| Compound | Symmetry | Case | Method | Remark | Result | experiment |
|---|---|---|---|---|---|---|
| spinel CdIn2O4 | Fd-3m | - | HSE06 | - | lattice constant a 9.210 Å; density 6.904 g/cm³; mean distance to the nearest neighbour 2.189 Å; shortest distance from O to its first shell of neighbours 2.186 Å; longest distance from O to its first shell of neighbours 2.209 Å | a = 9.167 Å (spinel), density 6.92 g/cm³ (spinel, powder) |
| HgZnSe<sub>2</sub> | P1, triclinic | Cm ordering, 58% unlike pairs | PBEsol | - | lattice constant a 4.137 Å; lattice constant b 7.195 Å; lattice constant c 7.245 Å; density 6.911 g/cm³; mean distance to the nearest neighbour 2.497 Å | - |
| Cs<sub>2</sub>CdAsH | P2<sub>1</sub>/m, monoclinic | - | r²SCAN | - | lattice constant a 7.808 Å; lattice constant b 4.521 Å; lattice constant c 10.49 Å; density 4.322 g/cm³; mean distance to the nearest neighbour 2.568 Å; β of the conventional cell 109.6 ° | - |
| AgNiS<sub>2</sub> | P6<sub>3</sub>/mmc, hexagonal | - | r²SCAN | - | lattice constant a 3.360 Å; lattice constant c 14.28 Å; density 5.488 g/cm³; mean distance to the nearest neighbour 2.303 Å; shortest distance from Ag to its first shell of neighbours 2.375 Å; longest distance from Ag to its first shell of neighbours 2.375 Å | - |
| Pt2Al | Pmma | - | r²SCAN | - | lattice constant a 16.37 Å; lattice constant b 3.924 Å; lattice constant c 5.463 Å; density 15.79 g/cm³; mean distance to the nearest neighbour 2.600 Å; shortest distance from Al to its first shell of neighbours 2.520 Å | a = 16.297, b = 3.921, c = 5.439 Å (on the paper's own axes) |
| Ga<sub>4</sub>AlSb<sub>5</sub> | Cm, monoclinic | -1.6% equibiaxial strain in (11-20) | r²SCAN | - | lattice constant a 7.410 Å; lattice constant b 4.389 Å; lattice constant c 17.61 Å; density 5.359 g/cm³; mean distance to the nearest neighbour 2.629 Å; shortest distance from Ga to its first shell of neighbours 2.624 Å | - |
| CrFe<sub>5</sub>Cu<sub>2</sub> | I4/mmm, tetragonal | - | PBEsol | doubtful | lattice constant a 3.497 Å; lattice constant c 14.19 Å; density 8.771 g/cm³; mean distance to the nearest neighbour 2.447 Å | - |
| AlB2-type CrB2 | P6/mmm | -1.5% biaxial strain in the (0001) plane | PBEsol | - | lattice constant a 2.912 Å; lattice constant c 2.990 Å; density 5.568 g/cm³; mean distance to the nearest neighbour 1.871 Å; shortest distance from B to its first shell of neighbours 1.681 Å; longest distance from B to its first shell of neighbours 1.681 Å | unstrained CrB2 (P6/mmm): density 5.15 g/cm³; unstrained CrB2 (hexagonal, P6/mmm): a = 2.969 Å |
| orthorhombic MnCoGe | - | - | PBEsol | - | lattice constant a 5.696 Å; lattice constant b 3.726 Å; lattice constant c 6.987 Å; density 8.355 g/cm³; mean distance to the nearest neighbour 2.374 Å; shortest distance from Co to its first shell of neighbours 2.299 Å | a = 5.966, b = 3.822, c = 7.059 Å (295 K, X-ray powder diffraction, on the paper's own axes) |
| Zr3TiO8 | I-42m | +0.8% biaxial strain in the (001) plane | HSE06 | - | lattice constant a 5.067 Å; lattice constant c 10.38 Å; density 5.604 g/cm³; mean distance to the nearest neighbour 1.982 Å; shortest distance from Ti to its first shell of neighbours 1.848 Å; longest distance from Ti to its first shell of neighbours 1.848 Å | - |
| MgPb<sub>4</sub>S<sub>3</sub>Se<sub>2</sub> | I4/mmm, tetragonal | - | HSE06 | - | lattice constant a 4.239 Å; lattice constant c 29.66 Å; density 6.900 g/cm³; mean distance to the nearest neighbour 2.736 Å | - |
| C<sub>6</sub>H<sub>10</sub>N<sub>2</sub>O<sub>4</sub> | Ibam, orthorhombic | at p = 8 GPa | HSE06+D3 | - | lattice constant a 8.016 Å; lattice constant b 11.86 Å; lattice constant c 6.148 Å; density 1.979 g/cm³; mean distance to the nearest neighbour 1.120 Å; shortest distance from O to its first shell of neighbours 1.253 Å | C6H10N2O4 (Ibam): a = 8.251, b = 12.409, c = 7.026 Å (293 K, diffraction, on the paper's own axes) |
| PbSiC<sub>2</sub> | Pmm2, orthorhombic | - | r2SCAN+rVV10 | - | lattice constant a 2.671 Å; lattice constant b 3.138 Å; lattice constant c 7.478 Å; density 6.870 g/cm³; mean distance to the nearest neighbour 1.890 Å | - |
| Ga<sub>3</sub>Al<sub>5</sub>As<sub>8</sub> | Cm, monoclinic | Cm ordering, 50% unlike pairs | r²SCAN | - | lattice constant a 13.90 Å; lattice constant b 8.024 Å; lattice constant c 6.949 Å; density 4.289 g/cm³; mean distance to the nearest neighbour 2.455 Å; β of the conventional cell 109.5 ° | - |
| Mn<sub>7</sub>Pd<sub>9</sub> | I4/mmm, tetragonal | at p = 9 GPa | r²SCAN | not the ground state | lattice constant a 8.210 Å; lattice constant c 6.767 Å; density 9.773 g/cm³; mean distance to the nearest neighbour 2.610 Å; shortest distance from Pd to its first shell of neighbours 2.581 Å; longest distance from Pd to its first shell of neighbours 3.166 Å | - |
| AuAgSn<sub>4</sub> | I-4m2, tetragonal | - | r²SCAN | - | lattice constant a 5.714 Å; lattice constant c 8.915 Å; density 8.895 g/cm³; mean distance to the nearest neighbour 2.805 Å | - |
| NbW<sub>2</sub>MoS<sub>8</sub> | P3m1, trigonal | -1.2% uniaxial strain parallel to [1-100] | r2SCAN+rVV10 | - | lattice constant a 3.186 Å; lattice constant c 24.80 Å; density 6.147 g/cm³; mean distance to the nearest neighbour 2.412 Å; shortest distance from S to its first shell of neighbours 2.401 Å; longest distance from S to its first shell of neighbours 2.447 Å | - |
| NbWRu2Ni4Si10 | C2, monoclinic | - | r²SCAN | - | lattice constant a 5.572 Å; lattice constant b 16.58 Å; lattice constant c 5.570 Å; density 6.419 g/cm³; mean distance to the nearest neighbour 2.373 Å; β of the conventional cell 91.04 ° | - |
| CrWN<sub>2</sub> | Cm, monoclinic | - | PBEsol | - | lattice constant a 4.909 Å; lattice constant b 2.875 Å; lattice constant c 5.508 Å; density 11.79 g/cm³; mean distance to the nearest neighbour 2.091 Å; β of the conventional cell 107.1 ° | - |
| Cd<sub>3</sub>ZnS<sub>2</sub>Te<sub>2</sub> | R3m, rhombohedral | +1% equibiaxial strain in (0001) | HSE06 | - | lattice constant a 4.367 Å; lattice constant c 42.15 Å; density 5.166 g/cm³; mean distance to the nearest neighbour 2.557 Å; shortest distance from Cd to its first shell of neighbours 2.536 Å; longest distance from Cd to its first shell of neighbours 2.837 Å | - |
| Sc<sub>6</sub>AsN<sub>5</sub> | P31m, trigonal | - | HSE06 | - | lattice constant a 6.337 Å; lattice constant c 5.441 Å; density 3.638 g/cm³; mean distance to the nearest neighbour 2.128 Å; shortest distance from As to its first shell of neighbours 2.566 Å; longest distance from As to its first shell of neighbours 2.765 Å | - |
| Ga<sub>2</sub>STe<sub>2</sub> | Imm2, orthorhombic | - | HSE06 | - | lattice constant a 4.139 Å; lattice constant b 12.00 Å; lattice constant c 5.915 Å; density 4.824 g/cm³; mean distance to the nearest neighbour 2.394 Å | - |
| BaSrHfS<sub>4</sub> | Cmmm, orthorhombic | +1% equibiaxial strain in (001) | HSE06 | - | lattice constant a 7.035 Å; lattice constant b 15.56 Å; lattice constant c 6.909 Å; density 4.669 g/cm³; mean distance to the nearest neighbour 2.647 Å; shortest distance from S to its first shell of neighbours 2.462 Å | - |
| B20 manganese monogermanide | - | up-up-down-down antiferromagnetic order | PBEsol | - | lattice constant a 4.641 Å; density 8.478 g/cm³; mean distance to the nearest neighbour 2.353 Å | MnGe (cubic B20 (FeSi type), P213): a = 4.797 Å (single crystal X-ray diffraction) |